Simulation summary

## Zn2OS [I-42d], -3.6% biaxial strain in the (100) plane
HSE06 results
calculated VBM–CBM gap: 2.58 eV
experiment: ZnO0.5S0.5 (alloy): band gap 2.6 eV (films by pulsed laser deposition and ALD)

## Ga2AlBP4 [R3m]
HSE06 results
calculated VBM–CBM gap: 1.65 eV

## NaIrSSe [R3m]
r2SCAN results
calculated VBM–CBM gap: 1.05 eV

## CaGeS2 [Pm], on the lattice of CaGeSe2
HSE06 results
calculated VBM–CBM gap: 1.37 eV

## NaMg2InSe3S [Cm]
HSE06 results
calculated VBM–CBM gap: 3.07 eV

## ordered GaP0.5Sb0.5 [I-42d]
MS2 results
calculated VBM–CBM gap: 1.16 eV

## In3Al2P3Sb2 [Imm2]
PBEsol results
remark: doubtful: the gap is so narrow that the bands may be crossed or inverted
calculated VBM–CBM gap: 0.05 eV

## YScSbAsO8 [I-4m2]
AM05 results
calculated VBM–CBM gap: 2.45 eV

## ordered Mg0.5Zn0.5O [P-4m2], at 3 GPa
SCAN results
calculated VBM–CBM gap: 2.52 eV
experiment: Mg0.5Zn0.5O (alloy): band gap 4.5 eV (film)

## Cs2CaBrClI2 [Immm]
HISS+SOC results
calculated VBM–CBM gap: 5.35 eV

## Ti2Pt2InSb [I-42d]
PBEsol results
calculated VBM–CBM gap: 0.74 eV

## GaBNAs [Pmc21]
HSE12 results
calculated VBM–CBM gap: 0.87 eV

## CaMgGa3 [I-4m2], on the lattice of CaZnGa3
HSE12 results
calculated VBM–CBM gap: 0.00 eV

## As2O2Se [I4/mmm]
HSE06 results
remark: doubtful
calculated VBM–CBM gap: 0.22 eV

## CsTlCuAgBr3Cl [P1]
HSE06 results
calculated VBM–CBM gap: 4.06 eV

## Ba3PtO4 [I4/mmm]
PBEsol results
calculated VBM–CBM gap: 1.60 eV

## CaGa3Al [I4mm]
HISS results
calculated VBM–CBM gap: 0.00 eV

## Rb2BiSbO4 [C2], +3% uniaxial strain along [100], other dimensions held
RS-DDH+SOC results
calculated VBM–CBM gap: 3.85 eV

## Sr2Al3GaS4Se4 [Pm]
rev-vdW-DF2 results
calculated VBM–CBM gap: 2.93 eV

## chalcopyrite AgGaS2 [I-42d], +3% biaxial strain in the (110) plane, other dimensions held
DD-r2SCANH results
calculated VBM–CBM gap: 2.41 eV
experiment: unstrained AgGaS2 (I-42d): band gap 2.64 eV (300 K, direct, absorption)

## Sn2Bi2S5 [Cm]
HSE06 results
calculated VBM–CBM gap: 0.44 eV

## SrHgIn2Ge [I4mm], -2.4% biaxial strain in the (110) plane
HSE06 results
calculated VBM–CBM gap: 0.00 eV

## MgSiSb2 [Pna21]
LDA results
calculated VBM–CBM gap: 0.70 eV

## Sc2InAl2N5 [R-3m]
WC results
calculated VBM–CBM gap: 0.83 eV

## Pb3ZnSe3Te [R3m]
HSEsol results
remark: doubtful: this method may have relaxed the cell to another structure than the given one
calculated VBM–CBM gap: 0.51 eV

## 2H-GaP
HSE06 results
calculated VBM–CBM gap: 2.21 eV
experiment: GaP (wurtzite, P63mc): band gap 2.13 eV (nanostructure, 4 K)

## ordered Si0.5Sn0.5 [P63mc], +2% biaxial strain in the (0001) plane
r2SCANh results
calculated VBM–CBM gap: 0.65 eV

## AlGeP [P3m1], on the lattice of AlSiP
LDA results
calculated VBM–CBM gap: 0.55 eV

## ScHfP2 [P4/mmm]
rev-vdW-DF2 results
calculated VBM–CBM gap: 0.00 eV

## As2OSeS [P1], -0.8% biaxial strain in the (010) plane
HSE06+D3(BJ) results
calculated VBM–CBM gap: 1.26 eV

## CsRbGeCl4 [I4mm], +2% uniaxial strain along [110], other dimensions held
r2SCAN results
calculated VBM–CBM gap: 1.81 eV

## HfRuIrAl [F-43m], +2% uniaxial strain along [111], other dimensions held
HSE06 results
calculated VBM–CBM gap: 0.51 eV